Na2KSbO4 (#121) (using the RbNa2SbO4 cell parameters) was studied in HSE06, where its calculated bandgap energy equals 4.4 eV. AsPTe3 (#8) was studied in mBEEF, where its calculated bandgap energy equals 0.3 eV. Within r2SCAN, Al3Ga2PN4 (#160) is found to have a calculated bandgap energy of 0.0 eV. Hf2GeN (#194) was studied in AM05, where its calculated bandgap energy equals 0.0 eV. AlCa3O (#221) (ε_[110] = -0.5%, uniaxial) was studied in HSE06, where its calculated bandgap energy equals 0.0 eV. InPd2Zn (#225) was studied in HSE06, where its calculated bandgap energy equals 0.0 eV. W2TaTi2N5 (#156) was studied in HSEsol+SOC, where its calculated bandgap energy equals 0.0 eV. As measured, unstrained TaB2 (P6/mmm) has a band gap of 0 eV (metallic, no gap). hexagonal tantalum diboride (biaxially strained by +1.2% in the (10-10) plane) was studied in HSE06, where its calculated bandgap energy equals 0.0 eV. Within r2SCAN+D3(BJ)-ATM, TiGeO4 (#13) is found to have a calculated bandgap energy of 2.8 eV. RbTlS (P3m1) was studied in BEEF-vdW, where its calculated bandgap energy equals 1.6 eV. Within HSE06, Au2SiS3 (#36) (using the Ag2SiS3 cell parameters) is found to have a calculated bandgap energy of 2.2 eV. ordered Mg0.25Cd0.75Se0.25Te0.75 (#25) (+2% [010] uniaxial strain, lateral dimensions fixed) was studied in PBE0-1/3, where its calculated bandgap energy equals 2.9 eV. BeZn2CdSe4 (P-42m) was studied in MN15-L, where its calculated bandgap energy equals 2.3 eV. Within PBEsol+DMFT, GaTi2Ge3 (#38) (under biaxial strain of +2.4% in the (001) plane, other dimensions fixed) is found to have a calculated bandgap energy of 0.0 eV. SnGaNaO4 (#82) was studied in revTPSS, where its calculated bandgap energy equals 2.6 eV. Within WC+SOC, MoAl (Cmmm) (on the lattice of NbAl) is found to have a calculated bandgap energy of 0.0 eV. Within LDA, ordered Sr0.5Ca0.5S3 (#81) is found to have a calculated bandgap energy of 1.3 eV. In experiments on ScB2 (P6/mmm), the band gap is 0 eV (a metal, no gap). AlB2-type scandium diboride (#191) was studied in HSE12s, where its calculated bandgap energy equals 0.0 eV. Within WC, PdPtZr2 (#38) is found to have a calculated bandgap energy of 0.0 eV. La2AsO2 (#139) was studied in SCAN+rVV10, where its calculated bandgap energy equals 0.0 eV. Within HSE06, strontium hexafluorozirconate (#225) is found to have a calculated bandgap energy of 9.3 eV. Hf2MoSiC4 (P3m1) (+2.25% uniaxial strain along [1-100], other dimensions held) was studied in r2SCAN, where its calculated bandgap energy equals 0.0 eV. ordered AgInSe1.5Te0.5 (#5) was studied in HSE06, where its calculated bandgap energy equals 0.9 eV. Pt2TiS3Se3 (#156) (using the HfPt2S3Se3 cell parameters) was studied in HISS, where its calculated bandgap energy equals 0.8 eV. Within HSE06, ordered AlP0.8Sb0.2 (#8) is found to have a calculated bandgap energy of 1.3 eV. VTa2CN2 (#40) was studied in r2SCAN-L, where its calculated bandgap energy equals 0.0 eV. Within HSE06, Al4GeO8 (#12) (+2% [100] uniaxial strain, lateral dimensions fixed) is found to have a calculated bandgap energy of 5.8 eV. In experiments on In3AlP4 (alloy, P63mc), the band gap is 2.05 eV (nanostructure, 300 K, cathodoluminescence). In3AlP4 (I-42m) (on the lattice of In3AlAs4) was studied in B3LYP, where its calculated bandgap energy equals 1.6 eV. magnesium cyanamide (#166) (sheared by +2.25% between the [11-20] and [1-100] axes) was studied in HSE06, where its calculated bandgap energy equals 5.1 eV. W2LaSi2C (#123) was studied in HISS+SOC, where its calculated bandgap energy equals 0.0 eV. As measured, unstrained GaAs (phase not stated) has a band gap of 1.42 eV (298 K, direct, intrinsic). Within TPSSh, wurtzite gallium(III) arsenide (#186) (biaxially strained by +3% in the (11-20) plane) is found to have a calculated bandgap energy of 0.6 eV. ordered Zr0.25Ti0.5Hf0.25O2 (#65) was studied in r2SCAN, where its calculated bandgap energy equals 2.5 eV.